DFT results

* LaZr2Ir2 (space group I4/mmm): r2SCAN volume 23 Å³/atom
* InGa4P2N2Sb (space group Cm): r2SCAN d_min(Sb–first shell) 2.581 Å, maximum first-shell bond length around antimony 2.608 Å
* NiPtAg4Cu10 (space group Pm): SevenNet-l3i5 (machine-learned potential) volume 14 Å³/atom
* AlIn2Se3 (space group P1): SevenNet-0+D3(BJ) (machine-learned potential) volume 28 Å³/atom
* CdHg2S2Se (space group Cmc21): GAM E_form -0.2 eV atom⁻¹
* Ge2 Nb1 (space group Pnma): r2SCAN calculated Eg 0.0 eV; vs lab value: Ge2 Nb1 (phase not stated): band gap = 0 eV (metallic, no gap)
* TaFePt2 (space group I4/mmm), spins 120° spiral: PBEsol electronic density of states near the Fermi level (within about 0.4 eV) 0.732 states/eV per atom, maximum local spin moment 2.194 μ_B, energy difference E − E(ferromagnetic start) 105.6 meV per Fe atom
* Al1 Cd1 Hf1 Pd1 (space group F-43m): r2SCAN bulk modulus B 134 GPa
* L12 PdCu3, uniaxially strained by -2% along [111]: HSE06 electronic density of states near the Fermi level (within about 0.2 eV) 0.252 states/eV per atom, mean Fermi speed 9.963 10⁵ m/s, ΔE vs. the undeformed cell 2.790 meV/atom, uniaxial stress σ (positive in tension) -3.406 GPa
* corundum-type In2O3 (space group R-3c): GLLB-SC (remark: doubtful) reciprocal of the direction-averaged inverse hole effective mass 1.564 m0
* In1 N1 (space group P42/mnm), under biaxial strain of -0.5% in the (001) plane: GFN1-xTB (tight binding) volume 18 Å³/atom; vs lab value: unstrained In1 N1 (P63mc): volume = 15.39 Å³/atom (diffraction)
* Ba2 Br2 Mg1 S2 (space group I4/mmm), under biaxial strain of +1.2% in the (001) plane: PBEsol ΔE vs. the undeformed cell 2.194 meV/atom, avg. in-plane stress (+ = tension) 1.004 GPa